DFT results

formula & space group & theory & remark & result & lab value \\
\hline
Li4NaNbO5 & No. 2 & r2SCAN meta-GGA & - & ΔEf -2.4 eV/atom & - \\
BCsH4O4 & No. 82 & DFT (PBE) & - & volume 12 Å³ per atom & - \\
Cs2NiSb2 & No. 74 & r2SCAN meta-GGA & - & calculated bandgap energy 0.5 eV & - \\
NaPSe4Zn & No. 82 & r²SCAN+rVV10 & - & ΔEf -0.6 eV/atom & - \\
magnesium selenide & No. 212 & HSE06 hybrid DFT & - & calculated bandgap energy 2.5 eV & MgSe (zinc blende, F-43m): band gap 4.05 eV (300 K) \\
Pt5Ga2Si & Pbam & DFT (PBE) & - & calculated bandgap energy 0.0 eV & - \\
C14 zirconium dialuminide & - & r2SCAN meta-GGA & - & ΔEf -0.6 eV/atom & formation enthalpy -147 kJ/mol (298.15 K, value recommended from a review of earlier thermodynamic measurements) \\
Ca3Te9Y4 & No. 166 & r2SCAN meta-GGA & - & magnetic moment 0.0 Bohr magnetons per atom & - \\
Ac2CuO4 & No. 139 & HSE06 hybrid DFT & - & calculated smallest direct gap 3.28 eV; density 9.52 g cm⁻³ & - \\
KP5 & No. 44 & r2SCAN meta-GGA & - & ΔEf -0.2 eV/atom & - \\
B2CoFe3 & No. 42 & r2SCAN meta-GGA & - & modulus of rigidity 142 GPa; Young's modulus E 358 GPa & - \\
AsPt5Tl & No. 123 & r2SCAN meta-GGA & - & modulus of rigidity 53 GPa; Young's modulus E 147 GPa & - \\
manganese(II) oxide & No. 166 & r²SCAN+U & - & ΔEf -1.9 eV/atom & MnO (cubic, Fm-3m): formation enthalpy -385.1 kJ/mol (298 K) \\
K2CaY2Se5 & R3m & r²SCAN+rVV10 & - & calculated bandgap energy 1.5 eV & - \\
K3Ni2F8 & Amm2 & r²SCAN+U & the magnetic order is undecided & magnetic moment 0.0 Bohr magnetons per atom & - \\
LiLuSi2N4 & P21 & r2SCAN meta-GGA & - & calculated smallest direct gap 3.58 eV & - \\
O5STc & No. 15 & HSE06 hybrid DFT & - & calculated smallest direct gap 2.11 eV; density 4.04 g cm⁻³ & - \\
KAl(BO3)F & P321 & r2SCAN meta-GGA & - & magnetic moment 0.0 Bohr magnetons per atom & - \\
Mn5Co8Ge3 & Pm-3m & r2SCAN meta-GGA & - & volume 11 Å³ per atom & - \\
CrMo2O6 & No. 14 & DFT (PBE) & - & bulk modulus B 222 GPa & - \\
AsLuTe & No. 129 & r²SCAN+rVV10 & - & ΔEf -1.2 eV/atom & - \\
strontium metaniobate & No. 60 & r2SCAN meta-GGA & - & volume 13 Å³ per atom & SrNb2O6 (P21/c): volume 13.18 Å³/atom (diffraction) \\
Cl6Gd3N & No. 8 & r²SCAN+rVV10 & - & ΔEf -2.5 eV/atom & - \\
O4RuTa & No. 65 & r2SCAN meta-GGA & - & ΔEf -2.1 eV/atom & - \\
ClI3Zr2 & No. 11 & HSE06 hybrid DFT & - & calculated bandgap energy 0.4 eV & - \\
Ba2AcNbO6 & P21/c & r2SCAN meta-GGA & - & ΔEf -3.2 eV/atom & - \\
barium monoferrite & No. 40 & r²SCAN+U & - & maximum local magnetic moment 3.66 μB; magnetisation μ0M 0.00 T; energy of the lowest non-ferromagnetic order relative to the ferromagnetic state -321 meV per magnetic atom & BaFe2O4 (Cmc21): ordered moment 4.58 μB (for Fe) \\
Ir15V2Zr3 & No. 123 & DFT (PBE) & - & volume 15 Å³ per atom & - \\
LiNa5O3 & No. 2 & DFT (PBE) & - & calculated smallest direct gap 1.94 eV & - \\
Al3O6V & No. 148 & r²SCAN+U & the magnetic order is undecided & maximum local magnetic moment 1.47 μB; magnetisation μ0M 0.00 T & - \\
Cl8Na2Ti3 & No. 166 & r²SCAN+U & the magnetic order is undecided & magnetic moment 0.0 Bohr magnetons per atom & - \\
Ba2CoO4Sr & No. 15 & r²SCAN+U & the magnetic order is undecided & maximum local magnetic moment 2.30 μB; magnetisation μ0M 0.25 T; energy of the lowest non-ferromagnetic order relative to the ferromagnetic state 0.0 meV per magnetic atom & - \\